GFN1-xTB (tight binding) predicts that In6GaAlN8 [P3m1, no. 156] (ε_biax = +1.2% in the (0001) plane) has a volume of 16 Å³ per atom.
r2SCAN+rVV10 predicts that MnNiSeS [Pmm2, no. 25] (-1% uniaxial deformation along [010]) has a volume of 17 Å³ per atom.
r²SCAN gives Y2ScBN4 [I-4m2, no. 119] a volume of 12 Å³ per atom.
MS0 gives Hf4VCN4 [I4mm, no. 107] (remark: doubtful: the cell isn't fully relaxed) a volume of 11 Å³ per atom.
PET-OMat-S+D3(BJ) (machine-learned potential) gives sulfurous anhydride [Aea2, no. 41] (2 GPa) a volume of 16 Å³ per atom. In experiments on SO2 (Aea2) at ambient pressure, the volume is 18.45 Å³/atom (143 K, diffraction).
PET-OMAD-S (machine-learned potential) gives Na2InH5 [P4/mmm, no. 123] a volume of 14 Å³ per atom.
PBEsol gives Ba4Pd4Li3AuZn4 [R3m, no. 160] a volume of 24 Å³ per atom.
EAM (force field) gives Co5Pd2Ni5 [C2/m, no. 12] (ε_biax = -1% in the (010) plane) a volume of 12 Å³ per atom.
SevenNet-0 (machine-learned potential) gives pyrite-type plumbic oxide [Pa-3, no. 205] a volume of 14 Å³ per atom. When PbO2 (P42/mnm) is measured, the volume is 13.88 Å³/atom (diffraction).
PBEsol predicts that Fr3RbCu4 [Pmmm] (+0.5% biaxial strain in the (001) plane) has a volume of 36 Å³ per atom.
PBEsol predicts that orthorhombic antiperovskite Ca3SiO [Pnma, no. 62] (4.5 GPa) has a volume of 19 Å³ per atom. As measured, Ca3SiO (Pnma) at ambient pressure has a volume of 20.98 Å³/atom (diffraction).
HSE06 gives LuAl2 [P6/mmm, no. 191] a volume of 20 Å³ per atom.
PET-MAD-S 1.6 (machine-learned potential) predicts that MgAt2 [I-42d, no. 122] (remark: doubtful: it relaxed to a cell whose proportions differ from the given one's by over 8%) has a volume of 44 Å³ per atom.
PBEsol gives Be2Sn2P3As [C2] a volume of 20 Å³ per atom.
r²SCAN predicts that Sr2MgAg4Ga3 [P-4m2] has a volume of 22 Å³ per atom.
PBEsol gives AlB6Sb7 [R3] a volume of 19 Å³ per atom.